1. Pd₂CuSn (space group P4/mmm, #123), P = 2 GPa: HSE06 hybrid DFT (remark: without LO-TO splitting) highest zone-center phonon 203 cm-1
2. W3FeCo4 (space group I4/mmm): DFT (PBEsol) longitudinal speed of sound in a polycrystal 5.725 km/s, transverse speed of sound in a polycrystal 3.086 km/s, elastic Debye temperature 446.8 K
3. MnAu₁₄Sn (space group P4/mmm, #123): r²SCAN+rVV10 magnetic moment 0.29 μB/atom
4. AsN₂F₅ (space group Immm, #71): HSE06+D3 (remark: doubtful: two programs disagree under rev-vdW-DF2) computed smallest direct gap 6.819 eV
5. AlB2-type CrB₂ (space group P6/mmm, #191), (0001)-plane biaxial strain: +2%: DFT-LDA density of states within about 0.2 eV of the Fermi level 0.857 states/eV per atom, mean Fermi velocity 2.793 10⁵ m/s, spin polarisation near the Fermi level 15.93 %, largest spin moment on one atom 0.130 μB [expt.: CrB2 (P6/mmm): ordered moment 0.5 μB (for Cr, in a cycloidal order, by neutron scattering, on a very thin sample)]
6. ordered SnTaS₀.₅Se₃.₅ (space group P3m1, #156): HSE06+D3(BJ) (remark: doubtful: it includes the strain energy of another functional's geometry) formation energy -0.63 eV/atom
7. ScPd₆Te (space group P4/mmm, #123): r2SCAN meta-GGA lattice constant a 4.005 Å, lattice constant c 8.074 Å, density 10.40 g/cm³, mean distance to the nearest neighbour 2.812 Å
8. C28H16N2 (space group C2/c), at 3 GPa: HSE06+D3(BJ) computed smallest direct gap 2.110 eV
9. SrLaRu2Pb2 (space group P4mm): AM05+SOC computed band gap 0.00 eV
10. WNiRu (space group Cmmm, #65): DFT-LDA computed band gap 0.00 eV
11. C2H6Zn (space group P21/c): r2SCAN meta-GGA (remark: doubtful: it includes the strain energy of another functional's geometry) formation energy -0.09 eV/atom
12. GeSeS (space group P2/m, #10): MACE-MPA-0 (machine-learned potential) bulk modulus 55 GPa